Computed values

YTiNbIr2 (space group I-4m2), (100) surface, 8.6 Å film
functional: rev-vdW-DF2
vacuum work function: 4.18 eV

SrMoO4 (strontium molybdate(VI)) (space group P21/c), vanadium dopant on a molybdenum site, 1 out of 4
functional: GGA-PBEsol
net μ_spin per cell: 1 μB
largest atomic spin magnetic moment: 0.334 μB

Y5TiN6 (space group C2/m)
functional: r²SCAN
density of states within about 0.4 eV of the Fermi energy: 0.171 states/eV per atom

Ti3GaC (space group Cmmm), neutral vacancy on the gallium sublattice (VGa), 30-atom cell, μi = μi(pure element)
functional: r²SCAN
defect formation enthalpy ΔHf: 3.64 eV

Ba4CoNi3Ga8 (space group Cm)
functional: HSE06
density of states within about 0.4 eV of the Fermi energy: 0.496 states/eV per atom

Ge6SiC (space group P1), neutral vacancy on the germanium sublattice (VGe) (site 6 of 6), 32-atom cell, μi = μi(pure element)
functional: AM05
remark: doubtful: it includes the strain energy of another functional's geometry
defect formation enthalpy ΔHf: 0.81 eV

MgAuBiTe3 (space group P21/m)
functional: r²SCAN
density of states within about 0.4 eV of the Fermi energy: 0.236 states/eV per atom

Li2Ba2SbBi (space group P-6m2)
functional: LDA
remark: doubtful
average high-frequency dielectric constant: 11.52
static refractive index n(0) averaged over directions: 3.394

TiMn2Pt (space group P4/mmm), neutral hydrogen interstitial defect (H(i)), 32-site supercell
functional: r²SCAN
maximum displacement of a host atom from its unrelaxed position: 0.066 Å

Ba2PdZn3Ga4 (space group P-4m2)
functional: r²SCAN
a-axis length: 4.533 Å
unit cell dimension c: 10.64 Å

BeHg3Se2Te2 (space group Pmm2), antimony dopant on a selenium site (SbSe) (next to 4 Hg), 1 out of 8
functional: r²SCAN
a-axis length: 4.260 Å
cell parameter along the b axis: 4.290 Å
unit cell dimension c: 12.79 Å
mean distance between the dopant and its 4 nearest neighbours: 2.700 Å
per-atom volume change ΔV/V0: 0.701 %

ScInN2 (space group P3m1)
functional: GGA-PBEsol
elastic stiffness constant C13: 114.9 GPa
elastic stiffness constant C33: 112.8 GPa
elastic stiffness constant C44: 60.45 GPa
Poisson's ratio (Hill): 0.352
longitudinal wave speed cL in a polycrystal: 5.866 km s⁻¹
polycrystalline transverse sound velocity: 2.801 km s⁻¹

Ge2BiSb3Te8 (space group Cm)
functional: rev-vdW-DF2
average nearest-neighbor distance around Sb (CN = 6): 3.103 Å
average nearest-neighbor distance around Bi (CN = 6): 3.144 Å

YNiGe (space group Pnma), tantalum dopant on an yttrium site (TaY), 1 out of 8
functional: r²SCAN
density of states within about 0.4 eV of the Fermi energy: 0.506 states/eV per atom

LaYCu2 (space group Fm-3m), (110) surface, 9.9 Å film
functional: HSE06
density of states within about 0.2 eV of the Fermi energy: 0.708 states/eV per atom

CsRhSe2 (space group R3m), (11-20) surface plane, 3.9 Å thick
functional: MS-PBEl
computed band-gap energy: 0.00 eV

V3CoNi2Si3 (space group P3m1)
functional: r²SCAN
a-axis length: 3.722 Å
unit cell dimension c: 10.04 Å

Pd3C (space group R-3c)
functional: LDA
remark: doubtful: it includes the strain energy of another functional's geometry
E_f: 0.17 eV atom⁻¹

WMoS2Se2 (space group Pmc21), two-dimensional structure, 2-layer-thick film
functional: vdW-DF3-opt2
computed band-gap energy: 1.19 eV
lab value: WMoS2Se2 (alloy, P63/mmc): optical gap 1.74 eV (nanostructure, UV-Vis absorbance)

YScSe2 (space group R-3m)
functional: GGA-PBEsol
density of states within about 0.4 eV of the Fermi energy: 0.539 states/eV per atom

Ir3PtAl4 (space group P4/mmm), (1 1 0) surface plane, 4.1 Å thick
functional: PET-MAD-S 1.6 (machine-learned potential)
surface energy σ: 2.21 J/m^2

D1a WNi4, (1 0 1) surface plane, 9.0 Å thick
functional: HISS
remark: doubtful: it includes the strain energy of another functional's geometry
surface energy σ: 3.09 J/m^2

Cu3Au-type VIr3, manganese dopant on a vanadium site (Mn(V)), 1 out of 8
functional: rMS-RPBEl
density of states within about 0.4 eV of the Fermi energy: 0.615 states/eV per atom
DOS spin polarization near EF: 15.47 %
net μ_spin per cell: 3.58 μB
largest atomic spin magnetic moment: 3.365 μB

LaZn5Ga7 (space group C2), neutral vacancy on the gallium sublattice (VGa) (next to 5 Ga, 2 La and 5 Zn), 26-atom cell, μi = μi(pure element)
functional: LDA
remark: doubtful: it includes the strain energy of another functional's geometry
defect formation enthalpy ΔHf: 0.13 eV